We ran MACE-MPA-0 (machine-learned potential) on Ga3 Hf4 Nb1 (I4/mmm) and found that its atomic volume is 18.7 Å³/atom. We ran PBE+U on Co2TlO3 (P-1) and found that its atomic volume is 20.6 Å³/atom. When Hf1 S3 Se1 Ti1 (Pm) is calculated with HSE12, the calculated smallest direct gap is 1.182 eV. We ran TPSS on ordered Hf₀.₅Zr₀.₅O₂ (Cmmm) and found that its calculated bandgap energy is 3.91 eV. We ran CHGNet 0.3.0 (machine-learned potential) on Sr₃V₂O₈ (strontium orthovanadate) (R3̄m) (+1.5% biaxial strain in the (0001) plane) and found that its atomic volume is 15.0 Å³/atom. Experiment gives unstrained Sr3V2O8 (R-3m) a volume of 14.10 Å³/atom (diffraction). We ran WC on MgHgGe2P4 (I-4) (+1.2% uniaxial strain along [001]) and found that its calculated smallest direct gap is 1.078 eV. When Co2 Ni1 Ti1 (P4/mmm) (at 5 GPa) is calculated with DFT-PBEsol, the net spin moment is 0.39 μB/atom. We ran rVV10 on C₃H₆N₈O (P2₁/c) (at 4 GPa) and found that its calculated bandgap energy is 2.79 eV. When Ag1 Au3 In3 Pd2 (P6̄2m) is calculated with DFT-PBEsol, the atomic volume is 17.7 Å³/atom. When Hf2 Pd1 S6 (P1̄) is calculated with HSE06+D3, the calculated bandgap energy is 1.59 eV. When Al2 Cu2 Ni1 Pt1 Ta2 (P4̄m2) is calculated with DFT-r2SCAN, the stiffness matrix element C33 is 237.6 GPa, the stiffness matrix element C44 is 73.26 GPa, the ν_VRH is 0.386, the polycrystalline longitudinal sound velocity is 4.762 km s⁻¹, the vt (polycrystal) is 2.055 km s⁻¹ and the elastic-constant Debye temperature TD is 285.5 K. We ran DFT-PBEsol on In2 Nb1 O8 Ta1 (P2) and found that its a-axis lattice constant is 4.837 Å, its b lattice parameter is 5.791 Å, its cell parameter along the c axis is 5.150 Å, its density ρ is 7.271 g/cm³, its mean nearest-neighbour distance is 1.960 Å and its interaxial angle β in the conventional cell is 91.16 °. When Mg2 Pb1 S4 Sn1 (P2/m) is calculated with DFT-r2SCAN, the E_f is -1.04 eV per atom. When Cd3 Hg1 Se2 Te2 (R3m) (-2% biaxial strain in the (10-10) plane) is calculated with DFT-r2SCAN, the atomic volume is 31.5 Å³/atom. We ran SCAN+rVV10 on Al4 Co8 Nb3 W1 (Pm3̄m) and found that its net spin moment is 0.56 μB/atom. When Sc5GaTe4 (I4/m) is calculated with DFT-r2SCAN, the calculated bandgap energy is 0.00 eV. We ran DFT (LDA) on ZrS3 (Cmcm) (+1.5% uniaxial strain along [001], other dimensions held) and found that its conduction-band effective mass is 0.73 mₑ. When anti-NiAs-type niobium(III) nitride (-1.5% uniaxial strain along [11-20]) is calculated with DFT-PBEsol, the DOS within ~0.2 eV of EF is 0.199 states/eV per atom, the mean Fermi velocity ⟨vF⟩ is 4.684 10⁵ m/s, the ΔE vs. the undeformed cell is 3.881 meV per atom and the uniaxial stress (tension positive) is -8.057 GPa. When Hf2 Se3 Te3 W1 (Cm) (at 4 GPa) is calculated with MGGAC, the calculated bandgap energy is 0.00 eV. When Ba1 Fe2 Se4 (I4/m) (+1.5% biaxial strain in the (001) plane) is calculated with DFT (LDA) (remark: not the ground state; doubtful), the atomic volume is 21.7 Å³/atom. We ran r2SCAN+D3(BJ) on oxammite (C₂H₁₀N₂O₅) (+0.8% biaxial strain in the (100) plane) and found that its ΔE vs. the undeformed cell is 0.171 meV per atom and its mean in-plane stress (negative in compression) is 0.440 GPa. We ran HISS on Mn2Cr3AlS8 (R-3m) and found that its largest atomic spin magnetic moment is 4.483 Bohr magnetons. When O6 Ru2 Sr1 (P3̄1m) (+0.75% biaxial strain in the (11-20) plane) is calculated with PET-OMAD-S+D3(BJ) (machine-learned potential), the atomic volume is 13.2 Å³/atom. We ran DFT-r2SCAN on Cd1 Se4 Te1 Zn4 (R3m) (+1% biaxial strain in the (0001) plane) and found that its ΔE vs. the undeformed cell is 1.543 meV per atom and its mean in-plane stress (negative in compression) is 1.060 GPa. When Cu2 Ga1 O2 Se2 Y1 (P4mm) is calculated with DFT-r2SCAN, the E_f is -1.43 eV per atom. We ran HSEsol on Ge2 Ir1 La1 Mg1 (I4̄m2) (+3.6% uniaxial strain along [001]) and found that its atomic volume is 19.4 Å³/atom. When VAl2Fe (I4/mmm) is calculated with PBEsol+DMFT, the largest local d moment surviving at long times in the paramagnet is 1.263 Bohr magnetons, the max. d-shell μ_inst is 2.183 Bohr magnetons and the quasiparticle mass enhancement 1/Z is 2.617. When Bi2 S9 Sb2 Sc2 (Cm) is calculated with PET-OMAD-S+D3(BJ) (machine-learned potential), the GH is 25.45 GPa, the VRH Young's modulus is 64.27 GPa and the ν_VRH is 0.263. We ran DFT-PBEsol on Co3 Fe1 Mn1 Ni3 (Cccm) (+1% biaxial strain in the (001) plane) and found that its net spin moment is 1.39 μB/atom. We ran PET-OMat-S (machine-learned potential) on Ba2 Co1 La1 O6 (Fm3̄m) (+2% biaxial strain in the (001) plane) and found that its ΔE vs. the undeformed cell is 5.106 meV per atom and its mean in-plane stress (negative in compression) is 2.796 GPa. We ran DFT-r2SCAN on Al6 Sn5 (R3̄c) (remark: doubtful) and found that its conduction-band effective mass is 0.08 mₑ. We ran DFT-PBEsol on Bi1 Rb2 S4 Y1 (P2/m) and found that its atomic volume is 27.2 Å³/atom.